Calculated properties

Crystal & Symmetry & System & experimental value & Theory & Remark & Result \\
\hline
rhombohedral BeZn₃S₄ & R3m & - & - & PET-OMat-S (machine-learned potential) & - & volume 18.8 Å^3/atom \\
tetragonal CuAu₂In & P4/mmm & - & - & PET-OMat-S (machine-learned potential) & - & volume 17.5 Å^3/atom \\
tetragonal CdGa₂O₄ & P4̄2m & (001) biaxial strain, ε = +2.4% & unstrained CdGa2O4 (Fd-3m): band gap 3.5 eV (powder, diffuse reflectance) & HSE06 & - & calculated lowest direct band-gap energy E_dir 3.079 eV \\
tetragonal Ni₆GaAs & P4/mmm & - & - & PBEsol & doubtful & ab-plane electron-phonon resistivity at 300 K 41.75 micro-ohm cm; phonon-limited resistivity along the c axis at 300 K 42.97 micro-ohm cm; electron-phonon coupling constant λ 0.127; mean free path l_e of conduction electrons at 300 K 7.137 nm \\